Compound, Space group, Case, experimental value, Functional, Remark, Result
Na2MnN2, "Ibam, orthorhombic", -, -, r²SCAN, -, volume 13.0 Å³/atom
FeSi-type manganese monosilicide, -, -, -, r²SCAN, -, shear modulus 106 GPa; Young's modulus 268 GPa
PtSiSb2, P21/c, -, -, r²SCAN, -, energy of formation -0.35 eV/atom
PtTiF7, P1, -, -, r2SCAN+rVV10, -, density 5.28 g/cm³; energy above competing phases 37 meV/atom; cohesive energy 4.52 eV/atom
CuFeSc2O5, P-6m2, -, -, r2SCAN+U+rVV10, -, "gain of the lowest order found, collinear or not, over the try's own 16.7 meV per magnetic atom; gain of a non-collinear order with the crystal held 21.2 meV per magnetic atom; angle between the nearest spins that lie on no one line 120 °; gain of a non-collinear order over the lowest collinear one 16.7 meV per magnetic atom; gain of a non-coplanar order over the lowest flat or collinear one 0.0 meV per magnetic atom; lead of the lowest order, collinear or not, over parallel spins 259 meV per magnetic atom"
MnFeF6, "C2/c, monoclinic", -, -, r2SCAN+U, -, volume 17.3 Å³/atom
Zr3NbC4, "R-3m, rhombohedral", -, -, r²SCAN, -, calculated band gap 0.00 eV
Nb5Te8, "P2/m, monoclinic", -, -, r2SCAN+rVV10, -, volume 25.6 Å³/atom
FeMo3S8, "Pm, monoclinic", -, -, r²SCAN, the magnetic order is undecided, largest atomic moment 1.80 μB; magnetisation 0.00 T; size of the spin polarisation at Fermi level 0.00 %
BiCu4O3, "P-1, triclinic", -, -, r2SCAN+rVV10, -, volume 13.3 Å³/atom
MgGeO2(OH)2, "Fdd2, orthorhombic", -, -, HSE06+D3, -, calculated least direct gap 5.28 eV; density 4.46 g/cm³; energy above competing phases 24 meV/atom
Ir2MnSn, I-4m2, -, -, r²SCAN, -, net moment 0.00 μB/atom
potassium copper trichloride, "Ibam, orthorhombic", -, "KCuCl3 (monoclinic, P21/c): density = 2.86 g/cm³", r2SCAN+U, -, density 2.92 g/cm³
BaBe12Zn, "Fm-3c, cubic", -, -, r²SCAN, -, net moment 0.00 μB/atom
V5Te4, "C2/m, monoclinic", (001) surface, -, r2SCAN+rVV10, -, surface energy 0.52 J/m2
MnFe6, "P-6m2, hexagonal", (10-13) surface, -, r²SCAN, -, surface energy 2.13 J/m2
CoWO4(CO2), "Pc, monoclinic", -, -, r2SCAN+U, -, net moment 0.00 μB/atom
HfTa2Se4, "Pnnm, orthorhombic", -, -, r2SCAN+rVV10, -, bulk modulus 115 GPa
Fe2Ge, "Pbcm, orthorhombic", -, -, r2SCAN+rVV10, -, net moment 1.65 μB/atom
RbBeSb, "Pnma, orthorhombic", -, -, r²SCAN, -, volume 31.7 Å³/atom
VRh2, "Immm, orthorhombic", (101) surface, -, r²SCAN, -, surface energy 2.19 J/m2
orthorhombic perovskite barium metaplumbate, -, -, volume = 15.44 Å³/atom (diffraction), r²SCAN, -, volume 15.8 Å³/atom
Ge4Mo2O9, Pbam, -, -, r2SCAN+U, -, largest atomic moment 1.65 μB; magnetisation 0.00 T; lead of parallel spins over the best other order -467.3 meV per magnetic atom
Pd9Te, "P4/nmm, tetragonal", -, -, r²SCAN, the magnetic order is undecided, largest atomic moment 0.45 μB; magnetisation 0.00 T; size of the spin polarisation at Fermi level 0.00 %; lead of parallel spins over the best other order 0.0 meV per magnetic atom